PET-OMat-S (machine-learned potential) gives N₆NbTa₅ (Imm2) a Hill-averaged shear modulus GH of 176.1 GPa and a VRH Young's modulus of 444.3 GPa.

PBEsol gives an isolated sheet of O₆TeW a D(EF) of 0.165 states/eV per atom.

Experiment gives NbO4Y (C2/c) at ambient pressure a band gap of 4.4 eV (transmittance). HSE06@PBE gives NbO₄Y (P4̄m2) (under 3 GPa) a computed lowest direct bandgap of 4.263 eV.

Experiment gives unstrained N4Si3 (P63/m) a volume of 10.39 Å³/atom (200 K, diffraction). PBEsol gives willemite-II N₄Si₃ (ε_biax = -1% in the (001) plane) an average volume per atom of 9.5 A^3/atom.

PBEsol gives AlBGa₂P₄ (Pm) (ε_biax = -1.5% in the (001) plane) an average volume per atom of 17.4 A^3/atom.

optB88-vdW predicts that Sc2AlAs3 (P-6m2) has a formation energy per atom of -0.94 eV per atom.

r²SCAN gives BiLiMnO₄ (Imma) a net spin moment of 0.00 Bohr magnetons per atom.

PBEsol gives WMoN2 (Cc) a formation energy per atom of -0.52 eV per atom.

MACE-MPA-0+D3(BJ) (machine-learned potential) predicts that Cd₂MgTe₄Zn (P3m1) (remark: without LO-TO splitting) has a maximum zone-center phonon frequency (no LO-TO splitting) of 264 1/cm.

PBEsol gives BiO₃Ru (R3c) (ε_biax = +3% in the (0001) plane, all other strains zero) a mean NN distance of 2.145 Å, a minimum first-shell distance around Ru of 2.073 Å and a longest center-to-vertex distance in the Ru coordination polyhedron of 2.097 Å.

r²SCAN gives BaO₆SrTi₂ (Fm3̄m) a Poisson's ratio from the Hill-averaged bulk and shear moduli of 0.232, an isotropic aggregate VP of 7.856 km s⁻¹, an aggregate shear-wave velocity VS of 4.641 km s⁻¹ and an elastic Debye temperature θD of 662.2 K.

PBE+D3(BJ) predicts that AgBiO₂ (R3̄m) (ε_biax = +1.5% in the (0001) plane) has a wavenumber of the lowest-lying optical phonon at the Brillouin zone centre (negative if imaginary) of 35.30 1/cm, a mean high-frequency relative permittivity of 6.444, a mean long-wavelength refractive index of 2.538 and a refractive index difference ne − no of -0.292.

MACE-MPA-0 (machine-learned potential) predicts that CeLi2P2 (P4/nmm) has a bulk elastic modulus of 51 GPa.

PBEsol predicts that CaO₃Ti (P4mm) (same cell size and shape as SrTiO₃) (remark: without LO-TO splitting) has a maximum zone-center phonon frequency (no LO-TO splitting) of 634 1/cm.

PBE+D3(BJ) gives AsGaSe2Te (R3m) a mass density of 6.138 g cm⁻³, a mean NN distance of 2.673 Å, an a of 3.822 Å, a unit-cell edge length c of 27.60 Å and a mean distance between the arsenic site and the 6 closest atoms of 2.794 Å.

optB88-vdW predicts that Cr2PAs (P-6m2) has a computed energy gap of 0.00 eV.

optB88-vdW gives WPtSe2Te2 (P2/m) (remark: doubtful: the average over energy may be far from the value at the Fermi level itself, and can even change the other way) a mean density of states in a window of roughly ±0.2 eV centred on EF of 0.617 states/eV per atom.

r²SCAN predicts that Tl6ClBr5 (C2/m) has a formation energy per atom of -1.08 eV per atom.

optB88-vdW gives Fe₂MnNi₆Pd₃ (Pmm2) (ε_biax = +0.8% in the (001) plane) a mean density of states in a window of roughly ±0.4 eV centred on EF of 0.862 states/eV per atom, a degree of spin polarisation around EF of -43.97 % and a largest local spin magnetic moment μ_spin of 3.482 Bohr magnetons.

Measurements on unstrained AlP (F-43m) find a band gap of 2.45 eV (300 K). GW (G₀W₀@PBE) predicts that wurtzite AlP (P6₃mc) (+3% uniaxial deformation along [112̄0]) has a computed energy gap of 2.32 eV.

In experiments on BeCl2 (Ibam), a = 5.285, b = 9.807, c = 5.227 Å (diffraction, on the paper's own axes). In experiments on unstrained BeCl2 (α' (metastable, orthorhombic body-centred, SiS2 type), Ibam), the density is 1.89 g/cm³ (X-ray). r²SCAN+D3(BJ) predicts that SiS2-type BeCl₂ (ε_biax = +3.6% in the (001) plane) has an a of 5.365 Å, a unit-cell edge length b of 10.09 Å, a unit-cell edge length c of 5.187 Å, a mass density of 1.891 g cm⁻³, a mean NN distance of 2.027 Å and a minimum first-shell distance around Cl of 2.027 Å.

PBE gives C₄DyFe₄ (P4₂/n) an average volume per atom of 9.7 A^3/atom.

r²SCAN gives HfZr (P6̄m2) (ε_biax = -1.5% in the (0001) plane) a mean density of states in a window of roughly ±0.2 eV centred on EF of 0.785 states/eV per atom, an average Fermi velocity of 3.726 10⁵ m/s, an E_strain of 6.870 meV atom⁻¹ and a mean in-plane stress σ∥ (positive = tensile) of -3.147 GPa.

As measured, Cu2S4SiZn (Pmn21) has a volume of 18.26 Å³/atom (296 K, diffraction). PET-OMat-S (machine-learned potential) predicts that wurtz-stannite Cu₂S₄SiZn has an average volume per atom of 18.3 A^3/atom.

PBE gives Si₄Sn (R3̄m) (remark: doubtful: the gap is so narrow that the bands may be crossed or inverted) a computed energy gap of 0.12 eV.

r²SCAN gives antiperovskite CInY₃ (ε_biax = -1.2% in the (110) plane) (remark: without LO-TO splitting) a maximum zone-center phonon frequency (no LO-TO splitting) of 372 1/cm.

rVV10 predicts that Mn₂PSbSe₆ (R3) (ε_biax = +1.2% in the (0001) plane) has an εzz (z normal to the (0001) plane) of -1.209 %.

PBEsol predicts that cubic O₃W (ε_biax = -0.75% in the (001) plane) has a wavenumber of the lowest-lying optical phonon at the Brillouin zone centre (negative if imaginary) of -298.9 1/cm.

r²SCAN gives C₃GeSi₂ (P3m1) a computed energy gap of 1.67 eV.

As measured, Cd0.75Hg0.25Te (alloy, F-43m) has an optical gap of 1.03 eV (film, electrodeposited, annealed at 300 C, optical absorption). PBE gives Cd3HgTe4 (P-43m) a computed energy gap of 0.36 eV.

BLYP gives Bi₂CaZr (R3̄m) an average volume per atom of 32.1 A^3/atom.

HSE06@PBE gives BaCaHf2O6 (P4/mmm) (on the lattice of BaPbHf2O6) a computed lowest direct bandgap of 5.718 eV.